{"compound": "HfSnS2Se2", "space_group": "Cm", "system": "-3% uniaxial strain along [001]", "method": "r2SCAN+D3(BJ)", "minimum optical phonon frequency ω_min at the Γ point (imaginary modes negative) [1/cm]": 52.50}
{"compound": "Rb2NaRhH6", "space_group": "P-3m1", "method": "GGA-PBEsol", "low-frequency dielectric constant": 6}
{"compound": "8H-carborundum", "space_group": "P63mc, no. 186", "system": "+3% uniaxial deformation along [0001], cell otherwise fixed", "method": "GGA-PBEsol", "energy relative to the unstrained structure [meV/atom]": 15.10, "applied uniaxial stress (σ > 0 for tension) [GPa]": 15.27}
{"compound": "ScMgAl", "space_group": "Imma", "method": "HSE", "remark": "without LO-TO splitting", "highest Γ-point phonon frequency [1/cm]": 437}
{"compound": "BiTeF", "space_group": "P3m1, no. 156", "method": "RPA@r2SCAN", "formation energy per atom [eV per atom]": -1.1}
{"compound": "TaZr3C2N2", "space_group": "R-3m, no. 166", "method": "HSE", "minimum optical phonon frequency ω_min at the Γ point (imaginary modes negative) [1/cm]": 116.2}
{"compound": "Na2HgS2", "space_group": "I4/mmm", "method": "N12", "minimum optical phonon frequency ω_min at the Γ point (imaginary modes negative) [1/cm]": 38.21, "orientationally averaged electronic relative permittivity ε_r,∞": 3.785, "orientationally averaged refractive index in the long-wavelength limit": 1.945, "birefringence (n_e − n_o)": 0.477}
{"compound": "AlNa2I3", "space_group": "Immm, no. 71", "method": "GGA-PBEsol", "bulk modulus K [GPa]": 18}
{"compound": "SC16 gallium monoarsenide", "space_group": "Pa-3, no. 205", "system": "+2% uniaxial deformation along [001]", "method": "Tersoff (force field)", "remark": "without LO-TO splitting", "highest Γ-point phonon frequency [1/cm]": 387, "lab value": "unstrained GaAs (F-43m): highest zone-centre phonon = 268.2 cm⁻¹ (far-infrared ellipsometry)"}
{"compound": "Hg4PbS3Se2", "space_group": "C2/m, no. 12", "method": "r²SCAN", "ρ [g/cm^3]": 9.093, "average distance from each atom to its closest neighbor [Å]": 2.779, "cell parameter a [Å]": 13.33, "b [Å]": 4.031, "lattice constant c [Å]": 9.830, "lattice angle β of the conventional cell [deg]": 119.1}
{"compound": "CrHf4", "space_group": "I4/m, no. 87", "method": "GGA-PBEsol", "formation energy per atom [eV per atom]": 0.1}
{"compound": "hexagonal cadmium(II) selenide", "system": "+1% biaxial strain parallel to (10-10)", "method": "PET-OMat-S (machine-learned potential)", "volume per atom [Å3/atom]": 30, "lab value": "unstrained CdSe (P63mc): volume = 28.05 Å³/atom (diffraction)"}